Computed values

monoclinic La2Ti2O7 / HSE06+D3 / E_f: -3.55 eV per atom
trigonal PtSe2 [P-3m1, trigonal] / r2SCAN+D3 / E_f: -0.45 eV per atom
BaLa2In2Se7 [Pbam] / r²SCAN / cell volume per atom: 28.1 Å3/atom
Heusler Co2TiAl / r2SCAN+D4 / Co spin moment: 1.09 μ_B [experiment: ordered moment = 0.35 μB (for Co)]
RbFeMo2O8 [P-3m1] / RPBE / calculated direct band gap: 1.34 eV
corundum-type Mg4Ta2O9 [P-3c1] / r2SCAN+rVV10 / E_f: -3.14 eV per atom
tetragonal Cu2ZnSnS4 [I-4, tetragonal] / revPBE / E_f: -0.42 eV per atom [experiment: formation enthalpy = -467.6 kJ/mol]
HfGeO4 [I41/a] / r2SCAN+D3 / elastic stiffness c33: 352 GPa / elastic stiffness c44: 86.5 GPa / elastic stiffness c66: 114 GPa
hexagonal Be [P6_3/mmc, hexagonal] / PBE (remark: the same as without the splitting, since it has no polar mode) / NAC-corrected ω_max at Γ: 689 cm-1
C15 GdFe2 [Fd-3m, cubic] / LAK / Gd spin moment: 7.81 μ_B / Fe spin moment: 2.91 μ_B
C15 LuAl2 / PBE0 / cell volume per atom: 19.3 Å3/atom
sursassite Mn2Al3Si3O11(OH)3 / HSE06 / calculated direct band gap: 5.19 eV
tetragonal BiCuOSe [P4/nmm, tetragonal] / optB88-vdW / E_f: -0.73 eV per atom
alpha-As2Te3 / HSE06+D3 / calculated direct band gap: 0.77 eV [experiment: band gap = 1.0 eV (298 K)]
tetragonal CsAuBr3 perovskite [I4/mmm, tetragonal] / PBE+D3 / E_f: -0.89 eV per atom
Rb2CO3 [P21/c] / r²SCAN / cell volume per atom: 18.1 Å3/atom [experiment: volume = 17.98 Å³/atom (diffraction)]
cubic BN [F-43m, cubic] / PBE+D3 / ε(0): 6.9 [experiment: static permittivity = 7.1 (cubic, 300 K, IR reflectivity)]
orthorhombic perovskite SmFeO3 / HSE06+D3 / unit-cell parameter a: 5.576 angstrom / b-axis length: 7.640 angstrom / unit cell dimension c: 5.336 angstrom [experiment: a = 5.402, b = 5.591, c = 7.711 Å (orthorhombic perovskite, 300 K, Pbnm setting, powder XRD, on the paper's own axes)]
orthorhombic MgB4 [Pnma, orthorhombic] / MS2 / unit-cell parameter a: 5.443 angstrom / b-axis length: 4.372 angstrom / unit cell dimension c: 7.404 angstrom [experiment: a = 5.464, b = 4.428, c = 7.472 Å (diffraction, on the paper's own axes)]
stannite Cu2CdSnSe4 / OFR2 / E_f: -0.39 eV per atom
β-NaBH4 [P4_2/nmc, tetragonal] / rev-vdW-DF2 (remark: in the model cell's axes, which needn't be the real crystal's) / elastic stiffness c11: 42.0 GPa / elastic stiffness c12: 8.1 GPa / elastic stiffness c13: 11.4 GPa / elastic stiffness c33: 46.3 GPa / elastic stiffness c44: 9.3 GPa / elastic stiffness c66: 8.6 GPa
cubic Laves phase LaAl2 [Fd-3m, cubic] / revPBE / compression modulus: 64 GPa [experiment: bulk modulus = 69 GPa]
tetragonal Li2PbGeS4 [I-42m, tetragonal], at the r2SCAN geometry / G₀W₀@r2SCAN, plus r2SCAN's shift by spin-orbit coupling / calculated direct band gap: 2.75 eV
cementite (Fe3C) [Pnma, orthorhombic] / revTPSS / E_f: 0.01 eV per atom [experiment: formation enthalpy = 25.1 kJ/mol (298 K)]